Measurements on unstrained CuGeO3 (Pmma) find a volume of 11.98 Å³/atom (diffraction). When orthorhombic copper germanate (biaxial ε_∥ = +0.5%, (001) plane) is calculated with rVV10 (remark: not the ground state), the volume is 12.4 Å³ per atom.